Crystal, Symmetry, System, lab value, Theory, Remark, Result
Rb2NaErF6, Fm-3m, "Lu substituting for Er, 1 in 4", -, HLE16, -, calculated widest gap near the Fermi level 0.329 eV; calculated gap between filled and empty levels 0.329 eV
Sn6Ir4Zr(001), "I-42m, #121", 14.4 Å film, -, DFT-LDA, -, work function 4.65 eV
1T-hafnium diselenide, "P-3m1, #164", "Mo_Hf, 1 in 9", -, r²SCAN+rVV10, -, substitution energy 3.60 eV
ordered W0.375Mo0.625, "Im-3m, #229", -, -, r2SCAN meta-GGA, -, lattice constant a 6.316 Å
NiFeZrSi2, "I-4m2, #119", "neutral Ni_Zr, 25-atom cell", -, HSE06 hybrid DFT, -, density of states within about 0.4 eV of the Fermi level 0.354 states/eV per atom
YMoO3, Pnma, "(100) surface, 8.8 Å film", -, r2SCAN meta-GGA, not the ground state, surface energy 1.51 J/m²
Au3K3As2, "R-3m, #166", -, -, DFT (PBEsol), -, hole mass (harmonic mean over directions) 0.352 m_e; shear modulus (Hill average) 10.53 GPa; Young's modulus (Hill average) 27.90 GPa; elastic constant C11 41.76 GPa; elastic constant C12 13.22 GPa; elastic constant C13 19.65 GPa
scheelite-type yttrium orthovanadate, -, "Te_Y, 1 in 4", "undoped YVO4 (zircon, I41/amd): band gap = 3.8 eV (single crystal, optical absorption and reflectance)", HSE06 hybrid DFT, -, calculated widest gap near the Fermi level 2.364 eV; calculated gap between filled and empty levels 2.364 eV; net spin moment of the cell 1 μB; largest spin moment on one atom 0.787 μB
K2NiO2, -, "(110) film, about 11 Å thick, with Co for the outermost Ni", -, DFT (PBEsol), -, mean distance to the nearest neighbour 2.080 Å; height between the outermost atoms 8.514 Å; distance from a replaced site to the nearest atom of the rest of the film 1.706 Å
HfZrBiSb, P-3m1, "Sn substituting for Sb (next to 6 Zr), 1 in 8", -, LDA+SOC, -, substitution energy 0.51 eV
ZnAuMgBa, "R3m, #160", "neutral Mg_Au, 32-atom cell, from the pure elements", -, DFT (PBEsol), -, defect formation energy 1.66 eV
NbZnF6(11-20), "P312, #149", 7.5 Å film, -, DFT (PBEsol), -, density of states within about 0.2 eV of the Fermi level 1.060 states/eV per atom
InAu6Mg, "P-6m2, #187", "neutral Au_i, 24-atom cell, from the pure elements", -, HSE06 hybrid DFT, doubtful: it includes the strain energy of another functional's geometry, defect formation energy 2.18 eV
ScSbSeTe2, C2/m, "sheet, 2 layers", -, MS1, -, electron affinity 4.16 eV
Zn6AgAu8(0001), "R-3, #148", 10.6 Å film, -, r²SCAN+SOC, -, work function 4.69 eV
V3C2Si, P63/mmc, "neutral C vacancy, 48-atom cell, from the pure elements", -, DFT (PBEsol), -, defect formation energy 0.77 eV